Crystal & Space group & Case & Method & Calculated bandgap energy [eV] & experimental value \\
\hline
AlIr$_2$W(1 1 0) & No. 123 & 8.0 Å slab & HSE12s+SOC & 0.00 & - \\
Al$_3$MoTi$_2$(1 0 0) & No. 65 & 6.1 Å slab & r2SCAN & 0.00 & - \\
rubidium hexachlorotellurate(1 0 1) & No. 87 & 11.8 Å slab & HSE06 & 3.60 & bulk Rb2TeCl6 (Fm-3m): optical gap 2.38 eV (300 K, diffuse reflectance) \\
TiRuRhZn & - & (110) film, about 9 Å thick, with Ag for the outermost Rh & HISS+SOC & 0.00 & - \\
Ga$_4$Tl$_4$S$_6$TeSe & No. 8 & - & r2SCAN & 0.86 & - \\
Cu$_2$BeBr$_4$(1 0 0) & No. 121 & 14.0 Å slab & SCAN+rVV10 & 2.40 & - \\
BaPd2SnSb & P4/nmm & (100) surface, 4.7 Å film & r2SCAN & 0.00 & - \\
PdRh$_2$La$_2$(1 0 1) & No. 127 & 3.4 Å slab & PBEsol & 0.00 & - \\